Crystal  Symmetry  Functional  Remark  Highest-frequency Γ mode without LO–TO splitting [cm-1]  measured
tetragonal Ag2BeGeSe4  I-4  DFT-r2SCAN  without LO-TO splitting  463  -
tetragonal CdIn2SnAs4  I-42m  r2SCAN+rVV10  without LO-TO splitting  229  -
monoclinic CuMg2V2O8  P21/c  DFT-r2SCAN  without LO-TO splitting  931  -
orthorhombic Ag3SbTe4  Pmn21  r2SCAN+rVV10  without LO-TO splitting  185  -
monoclinic AgHfO(PO4)  C2/c  DFT-r2SCAN  without LO-TO splitting  1078  -
monoclinic RhSi3P3  P21  DFT-r2SCAN  without LO-TO splitting  514  -
pyrite copper ditelluride  -  DFT-r2SCAN  without LO-TO splitting  161  -
triclinic BaMg2(BO3)2  P-1  DFT-r2SCAN  without LO-TO splitting  1317  -
orthorhombic germanium diarsenide  Pbam  r2SCAN+rVV10  without LO-TO splitting  299  -
SrLa2ZrO6  R3  DFT-r2SCAN  without LO-TO splitting  622  -
triclinic chromium thiophosphate  P-1  r2SCAN+rVV10  without LO-TO splitting  637  CrPS4 (C2/m): highest zone-centre phonon 610 cm⁻¹ (single crystal, Raman scattering at room temperature)
orthorhombic Cs2LiMnO4  Cmc21  r2SCAN+U  without LO-TO splitting  842  -